With r2SCAN, we obtain for Sr2Ca4SeTe5 (C2/m, #12) (uniaxially strained by -2% along [010]) a volume of 32.8 Å³ per atom.

Calculations on cobalt vanadium sulfide (CoV2S6) (C2/m, #12) with rev-vdW-DF2 yield a volume of 16.9 Å³ per atom.

Calculations on the Co-Pt compound Co5Pt2 (C2/m, #12) with PBEsol yield a volume of 12.0 Å³ per atom.

With PBEsol, we obtain for the Co-Pt-Ru-Al compound CoPtRu2Al4 (P4mm, #99) a volume of 13.0 Å³ per atom.

With HSE06, we obtain for Na2Cu2CaBi2 (R-3m) a volume of 25.1 Å³ per atom.

With HSE06, we obtain for Ir4Rh4Zn4MgAl3 (P-42m, #111) a volume of 13.5 Å³ per atom.

With r2SCAN, we obtain for Ba5Sr3Ca2Zn2 (I4mm) (I4mm order with 47% unlike pairs) a volume of 48.5 Å³ per atom.

Calculations on the Ni-Cu-Ga compound Ni2CuGa (P4/mmm, #123) with LDA yield a volume of 10.9 Å³ per atom.

With r²SCAN+rVV10, we obtain for the Ba-Mg-Cd compound BaMg2Cd3 (P4/mmm, #123) a volume of 25.1 Å³ per atom.

Calculations on sodium mercury gallium sulfide (NaHg2GaS4) (Fmm2, #42) with PBEsol yield a volume of 24.1 Å³ per atom.

With PBEsol, we obtain for Cr3Fe5 (Cmmm) (remark: doubtful) a volume of 10.5 Å³ per atom.

Calculations on ordered Ge0.875Si0.125 (P-4m2, #115) (uniaxially strained by -1% along [100]) with Tersoff (force field) yield a volume of 22.1 Å³ per atom.

Calculations on CoPt4Ni3 (I4/mmm) with PBEsol yield a volume of 12.9 Å³ per atom.

Calculations on Ag2HgSnSSe3 (Cm, #8) with r2SCAN yield a volume of 27.2 Å³ per atom.

With PBEsol, we obtain for Mg2GeO4 (Cmc21, #36) a volume of 9.4 Å³ per atom. Measurements on Mg2GeO4 (Fd-3m) find a volume of 10.01 Å³/atom (diffraction).

With r²SCAN+D3(BJ), we obtain for C4H8N2O2Se (P-1, #2) (biaxially strained by +1% in the (010) plane) a volume of 9.7 Å³ per atom.

Calculations on zirconium chromium antimonide (ZrCrSb) (Pnma, #62) with PET-OMat-S (machine-learned potential) yield a volume of 19.2 Å³ per atom.

Calculations on Al5B2P5As2 (Imm2, #44) with PBEsol yield a volume of 18.4 Å³ per atom.

Calculations on ordered In0.5Ga0.5P0.25Sb0.75 (P-4m2, #115) with PET-OMat-S (machine-learned potential) yield a volume of 30.6 Å³ per atom.

Calculations on the La-Cu-Sn compound La3Cu2Sn4 (C2/m, #12) (biaxially strained by +1% in the (100) plane) with HISS yield a volume of 26.8 Å³ per atom.

With PET-OMat-S (machine-learned potential), we obtain for the W-Co compound W8Co (I4/mmm, #139) a volume of 15.7 Å³ per atom.

With PBEsol, we obtain for In3B2Sb5 (C2/m, #12) a volume of 23.6 Å³ per atom.

Calculations on alpha-PbO2-type GeO2 (Pbcn, #60) (biaxially strained by -2% in the (010) plane) with LDA yield a volume of 9.0 Å³ per atom. Experimentally, unstrained GeO2 (P42/mnm) has a volume of 9.20 Å³/atom (diffraction).

With r2SCAN, we obtain for cesium strontium hydride (CsSrH3) (Pm-3m, #221) a volume of 23.0 Å³ per atom.